DFT-HSE06 gives orthorhombic Rb5Li8Mg6H8F17 (Cmmm, #65) a calculated minimum direct band gap of 4.24 eV and a calculated Eg^SOC of 4.24 eV.
DFT-HSE06 gives tetragonal CsCdP (I4_1/acd, #142) a calculated minimum direct band gap of 1.37 eV and a calculated Eg^SOC of 1.35 eV.
DFT-HSE06 gives vaterite-type YbBO3 (C2/c, #15) a calculated minimum direct band gap of 4.80 eV.
DFT-HSE06 gives tetragonal CuAlSi2As4 (P-42c, #112) a calculated minimum direct band gap of 1.07 eV.
DFT-HSE06 predicts that orthorhombic InAl4N5 (Pna2_1, #33) has a calculated minimum direct band gap of 4.22 eV, a calculated Eg^SOC of 4.22 eV, a ρ of 4.33 g/cm3 and a formation energy ΔEcp relative to the most competing phases of 33 meV/atom. Measurements on Al0.8In0.2N (alloy, P63mc) find a band gap of 4.44 eV (film, in the basal plane, 300 K, spectroscopic ellipsometry) and a band gap of 4.24 eV (film, along c, 300 K, spectroscopic ellipsometry).
r²SCANh predicts that TiOF2 (P4bm) has a calculated minimum direct band gap of 4.58 eV and a ρ of 3.05 g/cm3. Experiment gives TiOF2 (cubic, Pm-3m) a density of 3.09 g/cm³ (X-ray diffraction).
DFT-r2SCAN gives LiNbO3-type ZnGeO3 a calculated minimum direct band gap of 2.46 eV.
DFT-HSE06 gives orthorhombic GaBr (Cmcm, #63) a calculated minimum direct band gap of 2.02 eV.
DFT-HSE06 predicts that potassium β-alumina (KAl11O17) has a calculated minimum direct band gap of 6.73 eV.
DFT-HSE06 predicts that monoclinic Ag2HgSiTe4 (Pc, #7) has a calculated minimum direct band gap of 1.14 eV.
DFT-HSE06 gives TlBaTiNbO6 (R3m) a calculated minimum direct band gap of 2.67 eV, a calculated Eg^SOC of 2.45 eV, a ρ of 7.15 g/cm3 and a formation energy ΔEcp relative to the most competing phases of 83 meV/atom.
DFT-HSE06 predicts that GaGeO3 (P-31m) has a calculated minimum direct band gap of 3.86 eV.
DFT-HSE06 gives monoclinic Sr3IrO6 (P2_1/c, #14) a calculated minimum direct band gap of 2.09 eV and a calculated Eg^SOC of 1.84 eV.
DFT-HSE06 predicts that triclinic KP3 (P1, #1) has a calculated minimum direct band gap of 2.57 eV, a ρ of 1.83 g/cm3 and a formation energy ΔEcp relative to the most competing phases of 25 meV/atom.
DFT-HSE06 gives monoclinic Si2Te3 (C2/m, #12) a calculated minimum direct band gap of 2.53 eV, a ρ of 3.72 g/cm3 and a formation energy ΔEcp relative to the most competing phases of 25 meV/atom. In experiments on Si2Te3 (hexagonal, P-31c), the band gap is 1.89 eV and the density is 4.5 g/cm³.
DFT-HSE06 gives TlAgAlOF5 (Imma) a calculated minimum direct band gap of 2.11 eV.